DFT results

Formula	Symmetry	Case	Theory	Remark	Volume [Å³/atom]	measured
LaZr3Al8	P3m1	-	AM05	-	18.5	-
hexagonal HfAgSi	P6̄m2	-	SevenNet-0 (machine-learned potential)	-	17.3	-
hexagonal Ni₄ZnAs₃	P6̄m2	-	PET-OMat-S (machine-learned potential)	-	14.3	-
orthorhombic VRh	Cmcm	-	r2SCAN+SOC	-	13.4	VRh (P4/mmm): volume 13.58 Å³/atom (diffraction)
trigonal TiSn₃S₃Se₅	P3m1	+0.8% uniaxial strain along [1-100]	optPBE-vdW	-	25.6	-
tetragonal MgZnO₂	I4̄2d	-	TPSSh	-	12.0	-
tetragonal Zr₂PdNiZn₂In₂	P4̄m2	-	DFT (PBEsol)	-	16.7	-
wurtzite boron phosphide	-	-	r2SCAN meta-GGA	-	11.7	BP (F-43m): volume 11.77 Å³/atom (diffraction)
monoclinic AuPS₂	Pm	-	rev-vdW-DF2	-	22.1	-
tetragonal AgCd₂GaTe₄	I4̄2m	-	PET-OMAD-S (machine-learned potential)	-	32.1	-
chalcopyrite magnesium germanium arsenide	-	at 1.5 GPa	PBEsol+D3(BJ)	-	23.9	-
orthorhombic BaLaAgS₃	Cmcm	-3% uniaxial strain along [001]	MACE-MPA-0 (machine-learned potential)	-	26.3	-
hexagonal MoCo₅	P6̄2m	-	mBEEF	doubtful	11.2	-
hexagonal PtPd₃	P6̄m2	-	MS0	-	14.6	-
tetragonal AlPSe₄	I4̄	-	DFT-LDA	-	24.2	-
MoCu2Ag	P4/mmm	-	r2SCAN meta-GGA	-	13.9	-